Calculated properties

When tetragonal TiAl in P4/nmm (-0.5% strain applied along the [100] axis) is calculated with rSCAN (remark: doubtful: the cell isn't fully relaxed), the average DOS within approximately ±0.2 eV of the Fermi level is 0.891 states/eV per atom, the average Fermi velocity is 2.689 10⁵ m/s, the total energy per atom referenced to zero strain is 0.277 meV atom⁻¹ and the uniaxial stress (tension positive) is -0.758 GPa.
We ran r2SCAN meta-GGA on zinc-blende ZnS in F-43m and found that its calculated minimum direct band gap is 2.714 eV. In experiments on ZnS (F-43m), the band gap is 3.66 eV (β).
We ran DFT (PBE) on a freestanding sheet of VO2 and found that its work function φ is 7.61 eV.
We ran optB88-vdW on trigonal MgMn2SbBi in P3m1 and found that its net magnetic moment μ is 0.05 μ_B/atom.
When tetragonal Sn2ZrTiO6 in P4mm is calculated with HSE06 hybrid DFT (remark: doubtful: the step to a band edge, which was taken from another method's bands, may not hold here), the calculated bandgap energy is 2.81 eV.
When rhombohedral KBe2BO3F2 in R32 (at a pressure of 5 GPa) is calculated with DFT (PBEsol), the static relative permittivity is 5.0.
When triclinic H12CuSnN2O6 in P-1 (+3% biaxial (100) strain at constant perpendicular cell length) is calculated with PBEsol+D3, the largest on-site spin moment is 0.573 μ_B.
We ran LDA (VWN) on a freestanding sheet of Fe2PCl (uniaxially strained by -1% along a shortest lattice vector) (remark: doubtful: the cells may differ in a second way, such as a distortion that only some of them made, so their differences needn't come from the stated change) and found that its net magnetic moment μ is 1.04 μ_B/atom.
We ran DFT (PBE) on PbSnSTe in R3m (remark: without LO-TO splitting) and found that its ω_max(Γ) is 160 cm⁻¹.
We ran MACE-MPA-0 (machine-learned potential) on HfSiC2 in P3m1 (remark: doubtful: it relaxed to a cell whose proportions differ from the given one's by over 8%) and found that its cell volume per atom is 13.0 A^3/atom.
We ran DFT (PBEsol) on rhombohedral TaNbCo4 in R-3m (under biaxial strain of +4.5% in the (0001) plane) and found that its net magnetic moment μ is 0.27 μ_B/atom.
We ran WC on beta-PbO2 in P42/mnm (+1.6% uniaxial strain along [110]) (remark: without LO-TO splitting) and found that its ω_max(Γ) is 582 cm⁻¹. When unstrained PbO2 (P42/mnm) is measured, the highest zone-centre phonon is 653 cm⁻¹ (Raman).
We ran DFT (PBEsol) on tetragonal Pb2ZrRuO6 in P4mm (at a pressure of 7.5 GPa) and found that its average DOS within approximately ±0.2 eV of the Fermi level is 0.424 states/eV per atom and its spin polarisation of the electronic states near the Fermi level is 7.76 %.
When orthorhombic ZrHfSi4 in F222 is calculated with revPBE (remark: doubtful: it includes the strain energy of another functional's geometry), the formation enthalpy is -0.51 eV per atom.
When cubic SrSnSe2 in Fd-3m is calculated with DFT (PBEsol), the hole eff. mass (directional harmonic avg.) is 0.683 m_0.
When Lu3NbO7 in Cmmm is calculated with HSE06@PBE, the calculated bandgap energy is 4.72 eV. In experiments on Lu3NbO7 (alloy, Fm-3m), the band gap is 3.8 eV (absorption edge in optical transmission).
We ran DFT (PBEsol) on orthorhombic MnFe2Ni3 in Pmmm and found that its cell volume per atom is 10.7 A^3/atom.
We ran GFN1-xTB (tight binding) on trigonal C7Si in P3m1 and found that its incompressibility is 398 GPa.
We ran MACE-MPA-0 (machine-learned potential) on trigonal CdMn2SiO6 in P-3m1 (remark: not the ground state) and found that its elastic modulus C11 is 131.0 GPa, its elastic modulus C12 is 161.4 GPa, its elastic modulus C13 is 107.6 GPa, its elastic modulus C33 is 289.3 GPa and its elastic modulus C44 is 42.83 GPa.
We ran DFT-LDA on Sc2GaAlO6 in P-6m2 (at 8 GPa) and found that its cell length a is 3.191 Å, its lattice constant c is 11.35 Å, its mass density is 4.690 g/cm^3, its mean nearest-neighbour distance is 1.898 Å, its minimum first-shell distance around O is 1.818 Å and its longest O–neighbour distance in the first coordination sphere is 2.083 Å.
We ran RPBE on Pb2ScNbO6 in Amm2 and found that its me* is 0.73 m_0.
We ran DFT (PBEsol) on hexagonal WS2 in P63/mmc (+2.4% biaxial (0001) strain at constant perpendicular cell length) and found that its calculated minimum direct band gap is 1.577 eV. When WS2 (P63/mmc) is measured, the smallest direct gap is 1.97 eV (roughly, as the A exciton's energy, at an unstated temperature, by spectroscopic ellipsometry, on exfoliated multilayer flakes).
When monoclinic CaMgH4 in P21/m (under biaxial strain of -2.25% in the (010) plane) is calculated with HSE06@PBE, the calculated minimum direct band gap is 4.183 eV.
We ran DFT (PBE) on rhombohedral PtCoSi4 in R-3m and found that its mass density is 6.996 g/cm^3, its mean nearest-neighbour distance is 2.341 Å, its cell length a is 3.909 Å, its lattice constant c is 19.71 Å and its average Pt-site bond length (8 nearest neighbors) is 2.497 Å.